Calculated properties

Q: What does PBE+D3(BJ) give for VSn$_2$S$_6$ [No. 164]?
A: The average volume per atom is 20.6 Å³/atom.

As measured, unstrained Mo0.5W0.5S2 (alloy, P63/mmc) has a smallest direct gap of 1.85 eV (photoluminescence).
Task: estimate the PBE+D3(BJ) result for ordered Mo$_{0.5}$W$_{0.5}$S$_2$ [No. 187] ((0001) plane strained biaxially by +1%, remaining dimensions unchanged).
Answer: calculated smallest valence-to-conduction band gap at the same k-point 1.434 eV

Task: estimate the mBJ result for anhydrite (CaSO4) [Cmcm] (+1.6% uniaxial strain along [100]) (remark: doubtful).
Answer: harmonic mean of the directional hole effective masses 5.545 m₀

Experimentally, TiAl (γ, P4/mmm) has a density of 3.83 g/cm³.
Q: What does PBE give for titanium monoaluminide (TiAl) [No. 187]?
A: The cell length a is 2.878 Å, the length of lattice vector c is 4.648 Å, the density is 3.728 g/cc and the mean nearest-neighbor separation is 2.857 Å.

Task: estimate the LAK result for Zr$_2$Al$_3$C$_4$ [No. 194].
Answer: density of states within about 0.4 eV of the Fermi energy 0.102 states/eV per atom

Q: What does PBEsol give for K$_2$NF [No. 187] (under 5 GPa)?
A: The average volume per atom is 17.1 Å³/atom.

Q: What does r²SCAN+rVV10 give for YGaP$_2$ [No. 156]?
A: The harmonic mean of the directional hole effective masses is 1.322 m₀.

Task: estimate the optB88-vdW result for PtSeTe [P3m1] (-3.6% biaxial strain in the (10-10) plane, other dimensions held).
Answer: density of states within about 0.2 eV of the Fermi energy 0.362 states/eV per atom, E$_{strained}$ − E$_{unstrained}$ 29.25 meV per atom and mean in-plane normal stress in the tension-positive convention -5.992 GPa

Task: estimate the r2SCAN result for aluminium niobate (AlNbO$_4$) [No. 60] ((001) plane strained biaxially by -2.4%).
Answer: average volume per atom 9.8 Å³/atom

Q: What does revPBE+D3(BJ) give for In$_5$GaSbBi$_5$ [No. 25] (uniaxially strained by +2% along [010])?
A: The density of states within about 0.4 eV of the Fermi energy is 0.367 states/eV per atom.

Q: What does LDA give for Co$_2$MoVAs$_4$ [No. 187]?
A: The density is 8.336 g/cc, the mean nearest-neighbor separation is 2.366 Å, the cell length a is 3.386 Å, the length of lattice vector c is 11.33 Å and the average nearest-neighbor distance at the 6-coordinate As site is 2.417 Å.

In the lab, SiO2 (P63/mmc) shows a volume of 15.23 Å³/atom (diffraction).
Task: estimate the PET-OMAD-S (machine-learned potential) result for high tridymite (silicon dioxide).
Answer: average volume per atom 17.1 Å³/atom